Crystal & Space group & Case & experiment & Method & Result \\
\hline
MoNb$_2$SiTe$_6$ & Pnma & - & - & r²SCAN+rVV10 & atomic volume 25.9 A^3/atom \\
Ta$_2$BeSiO$_8$ & I$\bar{4}$m2 & (100)-oriented surface & - & r2SCAN & ionization energy 7.77 eV \\
Os$_6$La$_4$O$_{19}$ & I23 & - & volume 12.78 Å³/atom (diffraction) & r2SCAN & atomic volume 12.8 A^3/atom \\
Al$_4$PtPd$_3$ & I4/mmm & - & - & r2SCAN & formation energy from the elements -0.93 eV atom⁻¹ \\
Os$_3$W & P6$_3$/mmc & - & - & r²SCAN, Reuss's bound at 300 K & bulk modulus in the Reuss approximation at T = 300 K from the r2SCAN meta-GGA 388.4 GPa \\
FeBiO$_3$ & Pnma & temperature: 300 & FeBiO3 (R3c): thermal conductivity 2.17 W/(m K) (295 K, optothermal Raman thermometry) & Boltzmann equation in PET-OMat, on a structure that the potential relaxed and DFT didn't & average lattice thermal conductivity at 300 K from the Boltzmann transport equation with a machine-learned potential 2.32 W m-1 K-1; direction-averaged LTC in the isotopically pure limit at 300 K (MLP-based phonon BTE) 2.32 W m-1 K-1; average fractional linewidth Γ/ω at T = 300 K from the phonon BTE with an ML potential 4.46 %; MLIP-BTE fraction of phonon thermal conductivity arising from intermode tunneling at 300 K 30.02 %; relative contribution of four-phonon processes to the scattering of heat-carrying modes at 300 K, from the Boltzmann transport equation with a machine-learned potential 6.5 %; phonon mean free path at 50% cumulative lattice thermal conductivity at 300 K (BTE, machine-learning potential) 40.9 nm \\
NaCaSnBrCl4 & P21/c & - & - & HSE06 & calculated band gap E$_g$ 4.14 eV \\
PbSiF$_6$ & P$\bar{1}$ & - & - & the Bethe-Salpeter equation (on r²SCAN's bands) & E$_b$^BSE (lowest singlet exciton) 1.444 eV; exciton singlet–triplet splitting 1041.6 meV; oscillator strength of the first bright exciton along its strongest polarization direction 20.2 per nm³; total oscillator strength density of the lowest-lying bright exciton 6.73 per nm³; offset above S$_1$ of the lowest singlet exciton that is not optically dark 91 meV; energy of the first bright exciton relative to the lowest singlet exciton 91 meV \\
SnHf$_4$Pt$_5$S$_{20}$ & C2/m & - & - & G0W0 with spin-orbit coupling & calculated band gap E$_g$ 2.04 eV \\
MgCs$_2$GeTe$_4$ & C2 & - & - & Boltzmann equation in r²SCAN+rVV10 & fraction of the phonon thermal conductivity carried by interband tunneling at 300 K (r2SCAN BTE) 17.07 %; κ$_L$,max/κ$_L$,min at 300 K (r2SCAN, BTE) 1.76; lowest directional κ$_L$ at 300 K (r2SCAN, phonon BTE) 0.33 W m-1 K-1; average frequency-normalised phonon linewidth at 300 K (Boltzmann transport, r2SCAN) 3.84 %; average lattice thermal conductivity at 300 K (r2SCAN+rVV10) 0.43 W m-1 K-1 \\
GaSiPSe & R3m & - & - & r²SCAN+rVV10 & formation energy from the elements -0.39 eV atom⁻¹ \\
Nb$_2$AlGdO$_6$ & C2 & - & - & HSE06 & calculated minimum direct band gap 2.44 eV; calculated band gap including spin-orbit coupling 2.32 eV \\